Simulation summary

crystal & space group & system & method & remark & volume [Å³ per atom] & lab value \\
\hline
Au$_2$CuIn$_3$Sn$_6$ & P3m1 & +0.8% equibiaxial strain in (0001) & PET-OMat-S (machine-learned potential) & - & 26.1 & - \\
ordered Sn$_{0.5}$Ge$_{0.5}$S & P4/mmm & - & PET-OMAD-S (machine-learned potential) & - & 21.4 & - \\
GeHf$_3$O$_8$ & Immm & - & PET-OMAD-S+D3(BJ) (machine-learned potential) & - & 11.5 & - \\
rock-salt CaSe & Fm$\bar{3}$m & - & revPBE & - & 27.3 & - \\
defect chalcopyrite CdGa$_2$Te$_4$ & - & - & r²SCAN & - & 32.8 & volume = 31.32 Å³/atom (diffraction) \\
WP & I4$_1$md & - & PET-OMat-S (machine-learned potential) & - & 14.7 & WP (Pnma): volume = 14.39 Å³/atom (diffraction) \\
Ca$_2$Hg$_3$Ge & R$\bar{3}$m & uniaxial [11$\bar{2}$0] strain of +2% & PET-OMat-S (machine-learned potential) & - & 25.4 & - \\
MgNiFe4O8 & R3m & biaxially strained by -2.4% in the (0001) plane & r²SCAN & not the ground state & 10.4 & - \\
high quartz (SiO$_2$) & - & uniaxial [0001] strain of +0.5% & Vashishta (force field) & - & 13.3 & unstrained SiO2 (P6222): volume = 13.23 Å³/atom (diffraction) \\
Fe$_6$Al$_2$C & P4/mmm & - & GGA-PBE & - & 11.2 & - \\
LaFeTe$_3$ & Pm$\bar{3}$m & - & SevenNet-l3i5 (machine-learned potential) & - & 25.2 & - \\
CrTiNbN3 & P-3m1 & +3.6% uniaxial strain along [0001] & GGA-PBEsol & - & 9.5 & - \\